{"formula": "ordered Ga0.5Al0.5P0.5Sb0.5(11-20) slab", "sg": "P3m1", "case": "film 4.1 angstroms in thickness", "xc": "DFT (LDA)", "calculated electronic band gap [eV]": 1.53}
{"formula": "Hf3TiN4", "sg": "Pm-3m", "case": "Zr substituting for Ti, 1 in 4", "xc": "PET-OMat-S (machine-learned potential)", "energy of substitution [eV]": -0.14}
{"formula": "AlBAs2", "sg": "I2_12_12_1", "case": "neutral B antisite on the As site (site 1 of 3), supercell size: 32 atoms, reference: pure elements", "xc": "DFT (PBEsol)", "defect formation energy [eV]": 2.22}
{"formula": "ordered W0.5Mo0.5O3", "sg": "Pmn2_1", "case": "two-dimensional (2D) nanosheet, 2-layer slab", "xc": "r²SCAN0", "calculated direct band gap [eV]": 4.457}
{"formula": "ordered Ge0.5Si2.5N4", "sg": "Pm", "case": "neutral vacant N site (site 3 of 8), 28-atom simulation cell", "xc": "DFT (r2SCAN)", "mean outward relaxation of the nearest neighbours around the defect [angstrom]": -0.071, "maximum change in position of a host atom [angstrom]": 0.137}
{"formula": "Ge3Si3N8", "sg": "P-6", "case": "C substituting for N (next to 3 Ge), 1 in 16", "xc": "vdW-DF-cx", "remark": "doubtful: it includes the strain energy of another functional's geometry", "energy of substitution [eV]": 2.93}
{"formula": "TiIrO4", "sg": "P-42_1m", "case": "In substitutional on Ti, 1 out of 4", "xc": "DFT (PBEsol)", "remark": "doubtful", "energy of substitution [eV]": 5.11}
{"formula": "GeSi2N4", "sg": "P21/m", "case": "(010) surface, 4.4 Å film", "xc": "DFT (r2SCAN)", "electron affinity [eV]": 5.12}
{"formula": "Au9HgSn2(100) slab", "sg": "C2", "case": "film 8.7 angstroms in thickness", "xc": "DFT (PBE)", "average nearest-neighbor distance [angstrom]": 2.804, "extent of the slab's atomic coordinates along the surface normal [angstrom]": 8.091, "shortest interatomic distance d_min [angstrom]": 2.729}
{"formula": "Cd3ZnS2Se2", "sg": "P3m1", "xc": "DFT (PBE)", "a-axis length [angstrom]": 4.203, "length of lattice vector c [angstrom]": 13.80}
{"formula": "BaSrO2", "case": "(11-20) film, about 8 Å thick ({110} on the underlying cubic axes)", "xc": "HSE06@PBE", "VBM depth below vacuum [eV]": 4.10}
{"formula": "Na4TiP2O9", "sg": "Cmme", "case": "Cd substituting for Na (site 1 of 3), 1 in 8", "xc": "DFT (r2SCAN)", "cell spin magnetic moment [Bohr magnetons]": 1, "largest atomic spin magnetic moment [Bohr magnetons]": 0.366}
{"formula": "HfZrCN", "sg": "R3m", "case": "(11-20) surface, 8.1 Å film", "xc": "DFT (PBE)", "WF [eV]": 3.18}
{"formula": "MnZnS2", "sg": "P4/mmm", "case": "Fe substitutional on Mn, 1 out of 8", "xc": "DFT (LDA)", "density of states within about 0.4 eV of the Fermi energy [states/eV per atom]": 0.468, "electron spin polarization in an energy window around E_F [%]": -39.59, "cell spin magnetic moment [Bohr magnetons]": 31.25, "largest atomic spin magnetic moment [Bohr magnetons]": 3.598}
{"formula": "SiS2-type BeCl2", "xc": "HSE06@PBE", "calculated electronic band gap [eV]": 7.93}
{"formula": "LiBaPdH3", "sg": "P6_3/mmc", "xc": "DFT (PBEsol)", "E_form [eV per atom]": -0.59}
{"formula": "Mo3VS7Se", "sg": "Cm", "case": "neutral vacant S site (site 4 of 7), supercell size: 24 atoms, reference: pure elements", "xc": "r²SCAN+rVV10", "remark": "doubtful: it includes the strain energy of another functional's geometry", "defect formation energy [eV]": 3.29}
{"formula": "BiSbSeTe2", "sg": "P2/m", "case": "two-dimensional (2D) nanosheet, number of layers: 1", "xc": "PBE+D3(BJ)", "VBM depth below vacuum [eV]": 5.07}
{"formula": "ordered ZrS1.5Te0.5", "sg": "P3m1", "case": "neutral vacant Te site, supercell size: 24 atoms, reference: pure elements", "xc": "DFT (r2SCAN)", "remark": "doubtful: it includes the strain energy of another functional's geometry", "defect formation energy [eV]": 2.49}
{"formula": "W2SSeTe2", "sg": "P3m1", "case": "Br substituting for S, 1 in 4", "xc": "r²SCAN+rVV10", "calculated max. energy gap near E_F [eV]": 0.482, "calculated HOMO-LUMO gap [eV]": 0.000}
{"formula": "rock-salt SrS", "sg": "Fm-3m", "case": "(001) surface, 12.0 Å film", "xc": "HSE06@PBE", "calculated direct band gap [eV]": 3.543, "lab value": "bulk SrS (NaCl type, Fm-3m): smallest direct gap = 4.83 eV (single crystal, 2 K, direct gap at X point)"}
{"formula": "TiRuO3", "sg": "R3c", "xc": "MACE-MPA-0 (machine-learned potential)", "largest normal-mode wavenumber at the simulation cell's Brillouin-zone center [cm^-1]": 536.9}
{"formula": "S", "sg": "P3_221", "case": "I substitutional, 1 out of 27", "xc": "PBE0", "remark": "doubtful", "calculated max. energy gap near E_F [eV]": 1.990, "lab value": "undoped S (Fddd): band gap = 2.65 eV (direct)"}
{"formula": "zinc-blende ZnS(110) slab", "sg": "F-43m", "case": "film 5.8 angstroms in thickness", "xc": "PBEsol+D3", "VBM depth below vacuum [eV]": 6.03, "lab value": "ionisation energy = 7.5 eV ((110) face, photoemission)"}
{"formula": "Sb2SeTe2", "sg": "R3m", "xc": "PBE+D3(BJ)", "cell volume per atom [Å³ per atom]": 29.5, "lab value": "Sb2SeTe2 (R-3m): volume = 30.32 Å³/atom (302 K, diffraction)"}
{"formula": "La2ScS3", "sg": "Immm", "xc": "DFT (PBEsol)", "density of states within about 0.4 eV of the Fermi energy [states/eV per atom]": 0.554, "orientationally averaged unscreened plasma frequency [eV]": 5.422, "orientation-averaged ρλ product [10⁻¹⁶ Ω m²]": 11.36, "energy relative to the composition-weighted average of LaS and ScS in their Fm-3m forms [meV per atom]": 73.92}
{"formula": "C", "sg": "R-3m", "case": "sheet, 2 layers", "xc": "DFT (r2SCAN)", "remark": "doubtful", "WF [eV]": 4.33, "lab value": "C (graphene): work function = 4.5 eV (monolayer, pristine, undoped)"}
{"formula": "NbMoSSe3", "sg": "P3m1", "case": "Ta substitutional on Nb (next to 3 S and 3 Se), 25% Ta-doped", "xc": "optB86b-vdW", "density of states within about 0.4 eV of the Fermi energy [states/eV per atom]": 0.371}
{"formula": "SnGe5N8", "sg": "R-3m", "case": "O substituting for N (next to 4 Ge), 1 in 16", "xc": "SevenNet-l3i5 (machine-learned potential)", "energy of substitution [eV]": -1.89}
{"formula": "zinc-blende CdS(110) slab", "sg": "F-43m", "case": "film 12.4 angstroms in thickness", "xc": "HSEsol", "electron affinity [eV]": 4.34, "lab value": "CdS (P63mc): electron affinity = 4.5 eV (approximate value)"}
{"formula": "ordered In0.5GaAl0.5AsN", "sg": "Cm", "xc": "PET-OMAD-S (machine-learned potential)", "bulk modulus B_0 [GPa]": 97}
{"formula": "KI", "case": "slab model of the (001) surface, thickness t ≈ 10 Å", "xc": "hybrid DFT (HSE06)", "electron affinity [eV]": 1.40}